Simulation summary

Calculations on In2SbP (P-4m2) with revTPSS yield a volume of 30.3 Å³/atom.
With PBE+D4, we obtain for Li4NH (No. 88) a volume of 9.6 Å³/atom. In experiments on it, the volume is 9.79 Å³/atom (293 K, diffraction).
Calculations on CrGeTe2 (No. 58) with PET-OMat-S (machine-learned potential) yield a volume of 25.9 Å³/atom.
With DFT-PBE, we obtain for PtNiSi2 (Pmn21) a volume of 13.9 Å³/atom.
With PBEsol+D3(BJ), we obtain for BiNaF4 (No. 166) a volume of 14.7 Å³/atom.
Calculations on Lu2HgS4 (Fd-3m) with PBE+D3(BJ) yield a volume of 24.0 Å³/atom.
With EAM (force field), we obtain for Ni3Co3Pd2Fe (No. 157) a volume of 12.1 Å³/atom.
With DFT-PBEsol, we obtain for ordered NaO3I0.25Br0.75 (No. 146) a volume of 15.1 Å³/atom.
With SevenNet-l3i5 (machine-learned potential), we obtain for SrLiAl (P63/mmc) a volume of 28.3 Å³/atom.
Calculations on ZrPtGe (F-43m) with DFT-PBEsol yield a volume of 19.2 Å³/atom. Measurements on ZrPtGe (Pnma) find a volume of 16.91 Å³/atom (295 K, diffraction).
With MS2, we obtain for rock salt GeS a volume of 19.6 Å³/atom. As measured, GeS (Pnma) has a volume of 20.48 Å³/atom (diffraction).
With DFT-r2SCAN, we obtain for ordered Zn0.25Cd0.75S0.75Se0.25 (No. 38) a volume of 24.7 Å³/atom.
Calculations on TiPtSi (Pnma) with DFT-PBEsol yield a volume of 14.6 Å³/atom.
With MACE-MPA-0 (machine-learned potential), we obtain for In2Te5 (No. 87) a volume of 36.8 Å³/atom. Measurements on In2Te5 (C2/c) find a volume of 35.19 Å³/atom (diffraction).
Calculations on GeSc2SeS3 (Imm2) with PET-OMAD-S (machine-learned potential) yield a volume of 20.6 Å³/atom.
Calculations on Ta2O5 (No. 65) with SevenNet-l3i5 (machine-learned potential) yield a volume of 14.2 Å³/atom. Experiment gives Ta2O5 (Pmmm) a volume of 12.73 Å³/atom (diffraction).
With CHGNet 0.3.0 (machine-learned potential), we obtain for bcc Nb a volume of 18.5 Å³/atom. As measured, it has a volume of 18.56 Å³/atom (diffraction).
With DFT-PBEsol, we obtain for rutile GeO2 (P42/mnm) a volume of 9.5 Å³/atom. In the lab, GeO2 (P42/mnm) shows a volume of 9.26 Å³/atom (diffraction).
Calculations on SnGeO4 (I41md) with rigid-ion Morse (force field) yield a volume of 10.7 Å³/atom.
Calculations on Ga6PN5 (Cm) with SevenNet-l3i5 (machine-learned potential) yield a volume of 12.9 Å³/atom.
With revPBE, we obtain for beta-SiC a volume of 10.5 Å³/atom. Experiment gives SiC (F-43m) a volume of 10.35 Å³/atom (diffraction).
With MACE-MPA-0 (machine-learned potential), we obtain for ordered Mg0.5Zn0.5O (No. 156) a volume of 12.3 Å³/atom.
With DFT (LDA), we obtain for ordered Si0.5Sn0.25Ge0.25 (No. 25) a volume of 23.1 Å³/atom.
Calculations on ordered Cd0.5Zn0.5Sn0.5Ge0.5O3 (No. 146) with DFT-PBE yield a volume of 12.1 Å³/atom.
With MACE-MPA-0 (machine-learned potential), we obtain for SnZrNa4Se6 (No. 1) a volume of 26.2 Å³/atom.
Calculations on ordered RuNiSn0.5Ge0.5Si (No. 6) with DFT-r2SCAN yield a volume of 14.4 Å³/atom.
With DFT-PBEsol, we obtain for LuLaO3 (No. 74) a volume of 14.5 Å³/atom.
With DFT-PBEsol, we obtain for Ti2Ni (No. 225) a volume of 16.0 Å³/atom. Experimentally, Ti2Ni (Fd-3m) has a volume of 14.94 Å³/atom (diffraction).
Calculations on orthorhombic Sb2Se3 with r2SCAN+D3(BJ) yield a volume of 27.6 Å³/atom. In the lab, Sb2Se3 (Pnma) shows a volume of 26.92 Å³/atom (diffraction).
Calculations on AgKSb2S4 (No. 5) with DFT-PBE yield a volume of 29.5 Å³/atom.
Calculations on ordered AlSb0.5As0.5 (No. 115) with DFT-r2SCAN yield a volume of 26.1 Å³/atom.
With DFT-PBEsol, we obtain for FeAl (Pm-3m) a volume of 11.5 Å³/atom. In the lab, it shows a volume of 12.32 Å³/atom (diffraction).